DFT results

At the LDA level, ScYN2 (space group P4/mmm) shows a volume of 12.6 Å3/atom.

At the PBE level, K2AgAlCl6 (space group Fm-3m) (+0.8% biaxial strain in the (001) plane) shows a volume of 26.3 Å3/atom.

At the WC level, Ti3HfSi2Ge2 (space group Pmm2) shows a volume of 15.8 Å3/atom.

At the PBE level, HfCdO3 (space group R32) shows a volume of 13.5 Å3/atom.

At the PBEsol level, Fe (space group Fm-3m) (+3% biaxial strain in the (110) plane) shows a volume of 10.4 Å3/atom. In experiments on unstrained Fe (Fm-3m), the volume is 11.58 Å³/atom (diffraction).

At the MACE-MPA-0 (machine-learned potential) level, HfSi2 (space group I4/mmm) shows a volume of 16.1 Å3/atom. Measurements on HfSi2 (Cmcm) find a volume of 16.23 Å³/atom (diffraction).

At the PBE+D3(BJ) level, Sb4SeTe5 (space group Cm) shows a volume of 30.2 Å3/atom.

At the MEAM (force field) level, C3Si2 (space group R3m) shows a volume of 8.8 Å3/atom.

At the PET-OMat-S (machine-learned potential) level, Al8NAs4Sb3 (space group P3m1) shows a volume of 24.1 Å3/atom.

According to r²SCAN, Cs2AuAlI6 (space group P4/mmm) has a volume of 39.8 Å3/atom.

At the GFN1-xTB (tight binding) level, CuAgCl2 (space group P3m1) (+2.4% biaxial strain in the (0001) plane) shows a volume of 24.2 Å3/atom.

According to SevenNet-0+D3(BJ) (machine-learned potential), BiSbTe3 (space group R-3m) (R-3m order with 0% unlike pairs) has a volume of 32.4 Å3/atom.

At the rVV10 level, 1T-PtS2 shows a volume of 19.1 Å3/atom. Experiment gives it a volume of 18.26 Å³/atom (diffraction).

At the revPBE+D3(BJ) level, beta-cristobalite SiO2 (space group I-42d) shows a volume of 13.9 Å3/atom. As measured, SiO2 (P3221) has a volume of 13.03 Å³/atom (diffraction).

At the MACE-MPA-0 (machine-learned potential) level, Ru2CeCdO6 (space group R32) (at 2 GPa) shows a volume of 11.7 Å3/atom.

According to LDA, PdAs2S6 (space group C2/m) has a volume of 18.8 Å3/atom.